First-principles data

We ran HSE06 on a neutral O interstitial in tetragonal SrTiO3 (space group I4/mcm) (40-atom cell) and found that its computed widest DOS gap near the Fermi level EF is 3.404 eV and its computed energy separation between the highest filled and lowest empty states is 3.404 eV. In the lab, SrTiO3 (perovskite, I4/mcm) shows a band gap of 3.25 eV (single crystal, 8 K, time-gated photoluminescence).